First-principles data

WC gives Lu1 Ni4 Si4 Y1 (C2/m, monoclinic) (+1.5% biaxial strain in (001), no Poisson relaxation) a computed band gap of 0.00 eV.
PBE gives C7 Ge1 Si8 (Pm, monoclinic) (biaxial ε∥ = +2%, (100) plane) a computed band gap of 0.00 eV.
LDA gives rhodium monoboride (RhB) (P6_3/mmc, hexagonal) a computed band gap of 0.00 eV.
PBE predicts that pyrochlore Y2Hf2O7 (Fd-3m) (+0.5% uniaxial strain along [110]) has a volume of 13.2 Å³ per atom.
PBE predicts that ordered PbS0.5Se0.5 (R-3m, rhombohedral) (remark: doubtful: it includes the strain energy of another functional's geometry) has an energy relative to the Amm2 structure of -50.09 meV/atom.
PBEsol predicts that Al3 Hf3 Nb2 (P6_3/mcm, hexagonal) has a lattice constant a of 8.021 Å, a lattice constant c of 5.279 Å, a density of 9.058 g/cm³ and a mean distance to the nearest neighbour of 2.756 Å.
PBE+U gives Fe1 Li2 S3 (C2/m, monoclinic) a net moment of 0.67 μB per atom.
r²SCAN predicts that beta-LiAl (Fd-3m) (-2% biaxial strain in the (111) plane) (remark: without LO-TO splitting) has a top optical phonon of 391 cm⁻¹.
LDA predicts that NiFe (P-6m2) has a net moment of 1.46 μB per atom. In the lab, Fe0.5Ni0.5 (alloy, Fm-3m) shows a saturation moment per atom of 1.65 μB (magnetisation).
rVV10 predicts that Pt1 S4 Zr1 (P2/m, monoclinic) has a computed band gap of 0.62 eV.
PBEsol predicts that Al1 C1 Sc1 V1 (P-6m2, hexagonal) has a volume of 13.9 Å³ per atom.
PBE gives rutile zinc fluoride (-1.5% [001] uniaxial strain) a lattice constant a of 4.824 Å, a lattice constant c of 3.132 Å, a density of 4.710 g/cm³, a mean distance to the nearest neighbour of 2.059 Å, a shortest distance from F to its first shell of neighbours of 2.059 Å and a longest distance from F to its first shell of neighbours of 2.074 Å. Experiment gives unstrained ZnF2 (P42/mnm) a = 4.704, c = 3.134 Å (293 K, diffraction). Experiment gives unstrained ZnF2 (rutile, P42/mnm) a density of 4.95 g/cm³ (296 K, X-ray density).